How well do first-principles methods describe C6H12O6 (P21)?

Volume: lab: 7.78 Å³/atom (293 K, diffraction) | calculated: r²SCAN+rVV10 7.36 Å³/atom